Computed values

Ga$_{5}$P$_{3}$Sb$_{2}$ (space group R3m, No. 160) (uniaxially strained by -0.8% along [11-20]) was studied in r²SCAN, where its strain-induced change in total energy equals 0.537 meV/atom and its σ (uniaxial, tension positive) equals -0.921 GPa. Within LAK, Cd$_{2}$O$_{4}$Si (space group P-3m1, No. 164) (remark: doubtful: it includes the strain energy of another functional's geometry) is found to have a heat of formation of -2.09 eV per atom. Within rev-vdW-DF2, the cesium rubidium copper antimonide Cs$_{3}$Rb$_{2}$CuSb$_{2}$ (space group R-3m, No. 166) is found to have a heat of formation of -0.41 eV per atom. Within HSE06+D3(BJ), the titanium tin platinum sulfide TiSnPtS$_{6}$ (space group P3m1, No. 156) is found to have a volume per atom of 19.2 Å^3/atom. Within AM05, AlGa$_{2}$P$_{2}$Sb (space group Cm, No. 8) is found to have an electron band mass of 0.23 mₑ. GeSi$_{2}$ (space group Imma, No. 74) (uniaxially strained by +0.5% along [010]) was studied in GGA-PBEsol, where its strain-induced change in total energy equals 0.226 meV/atom and its σ (uniaxial, tension positive) equals 0.737 GPa. the lutetium rhodium fluoride LuRhF$_{6}$ (space group R-3, No. 148) was studied in GGA-PBEsol (remark: doubtful), where its volume per atom equals 14.9 Å^3/atom. MgSSeZn (space group Pna2$_{1}$, No. 33) was studied in LDA, where its heat of formation equals -1.07 eV per atom. Within r2SCAN0+SOC, low-cristobalite GaO$_{4}$P is found to have a computed bandgap of 7.78 eV. In experiments on GaO4P (P3121), the band gap is 7.1 eV. Within PBEsol+DMFT, TiTa3 (space group P4/mmm) is found to have a max. long-lived d moment (PM state) of 0.260 μB, a largest equal-time local magnetic moment of any d shell of 1.626 μB and a ratio of the quasiparticle effective mass to the band mass of 1.083. Within AM05, AgAsCaS$_{4}$ (space group I-4, No. 82) is found to have an electron band mass of 0.36 mₑ. Cd$_{3}$HgSe$_{3}$Te (space group P3m1, No. 156) was studied in AM05, where its computed bandgap equals 0.00 eV. the gallium aluminum antimonide GaAlSb$_{2}$ (space group P2/m, No. 10) was studied in mBJ, where its hole effective mass (harmonic mean over directions) equals 0.232 mₑ. Within HLE17, GeK$_{2}$S$_{3}$SeTh (space group Pm, No. 6) (remark: doubtful) is found to have a hole effective mass (harmonic mean over directions) of 1.017 mₑ. Within GGA-PBEsol, MgCd intermetallic (space group P4/mmm, No. 123) (at the lattice parameters of PdCd) is found to have a computed bandgap of 0.00 eV. AsAu$_{2}$O$_{8}$P (space group C2, No. 5) (uniaxially strained by +2.4% along [010]) was studied in SCAN+rVV10 (remark: doubtful: it relaxed to a cell whose proportions differ from the given one's by over 8%), where its strain-induced change in total energy equals -0.003 meV/atom and its σ (uniaxial, tension positive) equals 0.155 GPa.